DFT results

HISS run on O6PbRuSc2 (#146) finished: volume = 12.5 Å³/atom
r2SCAN+D3(BJ) run on Cs2TaF4 (Fmmm) finished: volume = 19.6 Å³/atom
r2SCAN+D3(BJ)-ATM run on AlIn2LaO6 (#148) finished: volume = 13.8 Å³/atom
HSE06 run on ScAgCuMg (F-43m) finished: volume = 17.9 Å³/atom
PET-MAD-S 1.6 (machine-learned potential) run on Ba6HfO8 (#225) finished: volume = 20.7 Å³/atom
r2SCAN+SOC run on CaCu2Sn (#123) finished: volume = 19.0 Å³/atom
MACE-MPA-0 (machine-learned potential) run on Pt2ZnGa2 (P-3m1) finished: volume = 16.7 Å³/atom
r2SCAN+SOC run on Na2AcLuS4 (P2/m) finished: volume = 24.6 Å³/atom
HSE03 run on Co2FeGa (#225), +2.4% biaxial strain in the (001) plane finished: volume = 12.4 Å³/atom; vs expt.: unstrained Co2FeGa (Fm-3m): volume 11.80 Å³/atom (diffraction)
r²SCAN run on CrMn2Ni (#123) (remark: doubtful) finished: volume = 13.1 Å³/atom
PET-MAD-S 1.6 (machine-learned potential) run on Y2NbVO8 (I-4m2) finished: volume = 13.9 Å³/atom
LDA run on ZrPd2Cd (Fm-3m) finished: volume = 16.6 Å³/atom